Computed values

## YGa (#63)
B3LYP results
lattice constant a: 4.421 Å
lattice constant b: 10.818 Å
lattice constant c: 4.127 Å
experiment: a = 4.302, b = 10.86, c = 4.073 Å (diffraction, on the paper's own axes)

## Ba2B6O9(OH)4 (#4), r²SCAN-relaxed geometry
mBJ results
computed least direct gap: 7.78 eV

## osmium ditelluride (OsTe2) (#205)
r2SCAN+rVV10 results
formation energy: -0.15 eV/atom

## MnP-type palladium monogermanide (#62)
r2SCAN+rVV10 results
volume: 15.9 Å³/atom
experiment: volume 15.75 Å³/atom (diffraction)

## AlTi4N3 (#194)
OFR2 results
formation energy: -1.64 eV/atom

## BiCdO2Cl (#11)
optB88-vdW results
formation energy: -1.39 eV/atom

## tetragonal rutile stannic oxide, r²SCAN-relaxed geometry
r2SCAN with spin-orbit coupling, by independent particles and with the shift to HSE06's gap, where absorption reaches 1 per μm results
computed optical gap: 3.62 eV
experiment: band gap 3.7 eV (rutile)

## tetragonal calcium tungsten oxide
vdW-DF2 results
isotropic shear modulus: 36.2 GPa
isotropic Young's modulus: 93.8 GPa
isotropic Poisson's ratio: 0.294
elastic constant C11: 136 GPa
elastic constant C12: 53.3 GPa
elastic constant C13: 47.5 GPa
experiment: shear modulus 37 GPa, Young's modulus 96 GPa, Poisson's ratio 0.293 (tetragonal, 295 K, Hill average of single-crystal elastic constants), C11 146 GPa (tetragonal, single crystal, 298 K), C12 63.5 GPa (300 K, ultrasound velocities), C13 50.4 GPa (single crystal, 293 K)

## Sm4GaSbS9 (#41)
optB88-vdW results
formation energy: -1.69 eV/atom

## AuTeI (#14), using the r2SCAN-rVV10 relaxed structure
G0W0 from HSE06 results
computed least direct gap: 1.72 eV
experiment: optical gap 0.9 eV (approximate value, spectral reflectance)

## cesium hexafluorohafnate (Cs2HfF6) (#164)
r2SCAN-L results
remark: without LO-TO splitting
highest zone-center phonon frequency: 580 cm-1

## thallium(I) chloride (TlCl) (#221)
r2SCAN+D4 results
formation energy: -1.23 eV/atom
experiment: formation enthalpy -204.1 kJ/mol (298 K)

## Bi2I4O13 (P212121)
BEEF-vdW results
lattice constant a: 5.977 Å
lattice constant b: 12.611 Å
lattice constant c: 17.330 Å
experiment: a = 5.683, b = 12.394, c = 16.849 Å (163 K, diffraction, on the paper's own axes)

## γ′-trinickel aluminide
RPBE results
isotropic shear modulus: 83.3 GPa
isotropic Young's modulus: 214 GPa
isotropic Poisson's ratio: 0.288
elastic constant C11: 229 GPa
elastic constant C12: 138 GPa
elastic constant C13: 138 GPa
experiment: shear modulus 77 GPa (γ', polycrystalline average), Young's modulus 201 GPa (γ', polycrystalline average), Poisson's ratio 0.3 (L1_2), C11 224.3 GPa (cubic L12, single crystal), C12 147.9 GPa (single crystal, 300 K)

## zinc gallate spinel
r²SCAN results
electronic permittivity: 3.81
experiment: electronic permittivity 3.78 (single crystal, infrared ellipsometry)

## spinel cadmium indate
PBE0 results
lattice constant a: 9.190 Å
experiment: a = 9.115 Å (spinel)